crystal  symmetry  theory  remark  K_0 [GPa]  experiment
V3Cu  #65  PET-OMAD-S (machine-learned potential)  -  172  -
mercury telluride  #194  PBEsol  -  57  HgTe (F-43m): bulk modulus 42.3 GPa
CaPdSiN  #129  PET-OMAD-S (machine-learned potential)  -  115  -
Sr2ZnO3  #71  MACE-MPA-0 (machine-learned potential)  -  95  -
Mg2La3In  #123  SevenNet-0 (machine-learned potential)  -  40  -
TiPd2Sb  #123  HISS  -  165  -
Na2CdBr4  #65  PBEsol+D3(BJ)  -  19  -
Ga7P3AsSb3  #160  PBEsol  -  64  -
ZrNbMo4  P-3m1  HSE06  -  216  -
Zn4SSe2Te  Amm2  PET-OMat-S+D3(BJ) (machine-learned potential)  -  60  -
Sr2YAgTe4  P2/m  PBEsol  -  45  -
Y2CoCuC  #123  PET-OMat-S (machine-learned potential)  -  109  -
In2B2AsBi3  C2  PBEsol  -  59  -
MgAgTe2  #38  PBEsol  -  35  -
TaCr  #221  r2SCAN  -  235  -
MgPb5  #189  SevenNet-0 (machine-learned potential)  -  38  -
NiCo2Sn2  #187  PBEsol  not the ground state  151  -
Ti4NO  #10  HSE06  -  212  -
Hg4S3Te  #31  Stillinger-Weber (force field)  -  61  -
LaYTl2Te4  P2/m  PET-MAD-S 1.6 (machine-learned potential)  -  29  -
tin arsenide  #194  PBEsol  -  55  -
Hf2N2Se  Immm  LDA  -  141  -
Be2Zn3CdS4Te2  #1  PET-MAD-S 1.6+D3(BJ) (machine-learned potential)  -  67  -
Nb3Ta2Mo2  #166  PBEsol  -  216  -
HfCu4Au  #216  PBEsol  -  178  -
Co2AuSi2  P4/mbm  MACE-MPA-0 (machine-learned potential)  -  196  -
Sr2CaSnTe4  P2/m  PET-MAD-S 1.6 (machine-learned potential)  -  38  -
zinc-blende gallium antimonide  #216  AFQMC  -  71  bulk modulus 57 GPa (zincblende)
In2SbS  P4/mmm  HSE06  -  61  -
Nb2Ge  #189  PET-OMAD-S (machine-learned potential)  -  174  -
PdAlSn  #216  HSE03  -  105  -
Ba2SrLaO4  #12  PBEsol  -  94  -